Calculations on MgAgN (P6_3/mmc, hexagonal) with PBEsol yield a mean atomic volume of 13.9 Å³ per atom.
With PBEsol, we obtain for RbLiTaNbO6 (R3) (on the lattice of KLiTaNbO6) an avg. NN distance rNN of 1.996 angstrom and an average distance from the Rb site to its 12 nearest neighbors of 2.807 angstrom.
Calculations on delta-niobium(III) nitride with LDA yield an average DOS within approximately ±0.2 eV of the Fermi level of 0.481 states/eV per atom.
With PET-OMat-S (machine-learned potential), we obtain for Ta2W3 (C2/m) a formation enthalpy of -0.07 eV atom⁻¹.
With PBEsol, we obtain for rock-salt PbTe (Fm-3m) (remark: without LO-TO splitting) a highest optical phonon frequency at Γ of 45 cm⁻¹. Experiment gives it a highest zone-centre phonon of 31.46 cm⁻¹ (rocksalt, 296 K, inelastic neutron scattering).
With r2SCAN, we obtain for HfTi7Si8 (Cm) (-2.4% uniaxial strain along [010], other dimensions held) an average DOS within approximately ±0.4 eV of the Fermi level of 0.353 states/eV per atom, an energy relative to the unstrained structure of 8.602 meV per atom and a uniaxial stress (+ tensile, − compressive) of -7.254 GPa.
With PBEsol, we obtain for Cd2CuMn (P4/mmm, tetragonal) (+2.4% biaxial strain in the (001) plane, other dimensions held) a magnetic moment per atom of 0.96 μ_B/atom.
Calculations on CoNiSi2Ge2 (R-3m) with revTPSS (remark: doubtful: it includes the strain energy of another functional's geometry) yield a formation enthalpy of -0.36 eV atom⁻¹.
Calculations on a sheet of WMoS2Se2 (+2.25% biaxial strain in its plane) with revTPSS yield a VBM depth below vacuum of 5.53 eV.
With PBE, we obtain for orthorhombic molybdenum hemicarbide an average DOS within approximately ±0.4 eV of the Fermi level of 0.589 states/eV per atom.
With PBE, we obtain for Ni4Pt4Ge3Si5 (Pm, monoclinic) a calculated VBM–CBM gap of 0.00 eV.
Calculations on CoPtNi (P3m1, trigonal) with PBEsol (remark: not the ground state; doubtful) yield a calculated density of 14.09 g/cm3, an avg. NN distance rNN of 2.476 angstrom, a cell parameter a of 2.623 angstrom, a cell parameter along the c axis of 6.187 angstrom and an average distance from the Pt site to its 12 nearest neighbors of 2.631 angstrom.
Calculations on NaAgLi2H8N4 (C2) (+2.4% uniaxial strain along [001]) with PBEsol yield a calculated VBM–CBM gap of 2.20 eV.
Calculations on CdPbSSe (P4/mmm, tetragonal) with AM05 yield a formation enthalpy of -0.43 eV atom⁻¹.
With Stillinger-Weber (force field), we obtain for CdHgTe2 (Ima2, orthorhombic) an energy per atom referenced to the P-4m2 atomic arrangement of 0.008 meV per atom.
With LDA, we obtain for trigonal Te (P3221) a bulk modulus B0 of 45 GPa. Measurements on it find a bulk modulus of 23.3 GPa (298 K).
Calculations on kutnahorite (MnCaC2O6) (on the lattice of CaMgC2O6) with r2SCAN yield a calculated VBM–CBM gap of 3.06 eV.
Calculations on tetragonal indium(II) telluride (I4/mcm, tetragonal) with LAK yield a formation enthalpy of -0.43 eV atom⁻¹. In the lab, it shows a formation enthalpy of -17.2 kcal/mol (298 K).
Calculations on SrRbBr2I (P4/mmm, tetragonal) with PBE+SOC yield a mean atomic volume of 46.6 Å³ per atom.
Calculations on In2NAs (P3m1, trigonal) with PBE yield an average DOS within approximately ±0.2 eV of the Fermi level of 0.187 states/eV per atom and an average Fermi velocity of 3.935 10⁵ m/s.
With PBEsol, we obtain for NbSiC2 (P3m1, trigonal) a mean atomic volume of 12.1 Å³ per atom.
With PET-OMAD-S (machine-learned potential), we obtain for MgTe (Fm-3m) a longitudinal wave velocity of the polycrystalline aggregate of 4.372 km s⁻¹, a S-wave velocity of the polycrystalline material of 2.509 km s⁻¹ and a θD from elastic constants of 281.0 K.
Calculations on Cu3Au-type Cu3Pt with MACE-MPA-0 (machine-learned potential) yield a GH of 57.35 GPa, an E_VRH of 153.0 GPa, an elastic constant C11 of 192.7 GPa, an elastic constant C12 of 134.2 GPa, an elastic constant C44 of 89.79 GPa and a νH of 0.334.
With PBE+D3(BJ), we obtain for SnCdO2 (P2_1/m, monoclinic) (on the lattice of MgSnO2) a calculated lowest direct band-gap energy E_dir of 1.155 eV.
With PET-OMat-S (machine-learned potential), we obtain for PtAs2 (Pnnm) a formation enthalpy of -0.49 eV atom⁻¹. In the lab, PtAs2 (Pa-3) shows a formation enthalpy of -176 kJ/mol (give or take 0.051, at 298 K, from decomposition pressures by torsion effusion).
With LDA, we obtain for Zn2SeTe (P3m1, trigonal) an electron effective mass of 0.08 mₑ.
With PBEsol, we obtain for ZnSiO3 (zinc metasilicate) (Imm2, orthorhombic) (+2% biaxial strain in the (010) plane) a mean atomic volume of 9.0 Å³ per atom. Experimentally, unstrained ZnSiO3 (C2/c) has a volume of 11.05 Å³/atom (diffraction).
With SevenNet-l3i5 (machine-learned potential), we obtain for Pd2NiGe2Si (P-4m2) (-3.6% biaxial strain in the (001) plane) (remark: doubtful: it relaxed to a cell whose proportions differ from the given one's by over 8%) an energy relative to the unstrained structure of 10.41 meV per atom and a mean in-plane normal stress in the tension-positive convention of -2.674 GPa.
Calculations on BiAgO2 (R-3m, rhombohedral) with PBEsol yield a GH of 17.42 GPa, an E_VRH of 49.33 GPa, an elastic constant C11 of 122.1 GPa, an elastic constant C12 of 62.33 GPa and an elastic constant C13 of 90.05 GPa.
With PBE+U, we obtain for Ni2CuSr2O5 (Cmmm, orthorhombic) a mean atomic volume of 13.5 Å³ per atom.
Calculations on Al4PAs3 (I-42m, tetragonal) with PBE+D3(BJ) yield a hole effective mass (harmonic mean over directions) of 0.269 mₑ.
Calculations on TiSiO4 (titanium orthosilicate) (F-43m, cubic) (on the lattice of HfSiO4) with PBEsol (remark: without LO-TO splitting) yield a highest optical phonon frequency at Γ of 904 cm⁻¹.